AsBiSe2Te, 2D sheet, parallel bilayer, Te-on-Bi stacking; PBE+D3(BJ) (remark: doubtful); CBM depth below vacuum: 5.2 eV
Te2V, 2D sheet, bilayer, 180° twist, Te on top of V; LDA; largest local spin magnetic moment μ_spin: 0.744 μ_B
S2Zr, 2D sheet, 180°-twisted bilayer, S-on-S stacking; HSE06; CBM depth below vacuum: 5.3 eV
AsMoP2SbW (#8), SL with (m, n) = (1, 1); rSCAN; mean atomic volume: 17 Å^3/atom
Te2W, 2D sheet; WC; theoretical E_gap: 1.1 eV
SSe3WZr (#156), SL with (m, n) = (4, 4); rVV10; E_f: -0.8 eV/atom
In2S3, sheet, two layers, turned 180°, S over S; PBE+D3(BJ); bilayer E_bind per unit area: 0.204 J/m2
HfSSe (#156); PBE+D3(BJ); E_f: -1.5 eV/atom
CoNiGeSi (Pm); vdW-DF-C09 (remark: doubtful: it includes the strain energy of another functional's geometry); E_f: -0.4 eV/atom
SSe2TeZn4 (#156), SL with (m, n) = (2, 2); PET-MAD-S 1.6 (machine-learned potential); E_f: -0.8 eV/atom
GeHfSiTi (#6); PBE; E_f: -0.7 eV/atom
AlN3Y2 (#71); PBE; mass per unit volume: 5.301 g cm⁻³; mean nearest-neighbour distance: 2.243 Å; cell length a: 3.266 Å; cell length b: 4.835 Å; c: 9.793 Å; average distance from Al to its 6 nearest neighbors: 2.261 Å
PbI2, sheet, two layers, parallel, I over Pb; LDA; theoretical E_gap: 2.3 eV
STeW, 2D sheet, parallel bilayer, S-on-W stacking; LDA; bilayer E_bind per unit area: 0.358 J/m2
HfN4Ti2Zr (#8), SL with (m, n) = (1, 1); LDA; mean atomic volume: 10 Å^3/atom
Bi2S3, sheet; HSE06@PBE; theoretical Eg (direct): 2.050 eV
InTe, 2D sheet; PBE+D3; CBM depth below vacuum: 3.9 eV
In2Te3, sheet, two layers, parallel, Te over Te; rVV10; WF: 5.4 eV
BaHfO6SnSr (#216), SL with (m, n) = (1, 1); PBE0@PBE; theoretical E_gap: 6.6 eV
Zr3CN (R-3); PET-OMat-S (machine-learned potential); E_f: -1.1 eV/atom
rocksalt CHf (#225); PBE; mass per unit volume: 12.61 g cm⁻³; mean nearest-neighbour distance: 2.324 Å; cell length a: 4.647 Å; average distance from C to its 6 nearest neighbors: 2.324 Å; vs expt.: density 12.7 g/cm³ (face-centred cubic, theoretical density), a = 4.636 Å (fcc, 298 K)
NaLiSe2 (P63/mmc); PBE+D3(BJ) (remark: doubtful: it includes the strain energy of another functional's geometry); E_f: -0.8 eV/atom
A15 IrNb3; SCAN; mean density of states in a window of roughly ±0.4 eV centred on EF: 0.641 states/eV per atom
KLiNb2O6 (R3); SevenNet-l3i5 (machine-learned potential); E_f: -2.4 eV/atom
Ge4Ni2PdPt (#6), SL with (m, n) = (1, 1); r2SCAN; mean density of states in a window of roughly ±0.4 eV centred on EF: 0.299 states/eV per atom
CoNiRu (#156); PBEsol; net magnetization: 0.7 μ_B/atom
cubic BaTiO3 (Pm-3m); r2SCAN; mean atomic volume: 13 Å^3/atom; vs expt.: volume 13.14 Å³/atom (298 K, diffraction)
1T-TiSe2 (P-3m1); PBE+D3(BJ); mean density of states in a window of roughly ±0.4 eV centred on EF: 0.328 states/eV per atom
LaGdGe2Sn2 (I-4m2), 1 + 1 superlattice; PBE (remark: doubtful); mean density of states in a window of roughly ±0.4 eV centred on EF: 0.881 states/eV per atom; near-EF spin polarization: -47.56 %
C6Nb5Ta (#189); LDA (remark: doubtful: it includes the strain energy of another functional's geometry); E_f: -0.5 eV/atom
HfN3NbTi (#156); PET-OMAD-S (machine-learned potential); mean atomic volume: 10 Å^3/atom
GaN2Sc (#156); PET-OMAD-S (machine-learned potential); E_f: -1.1 eV/atom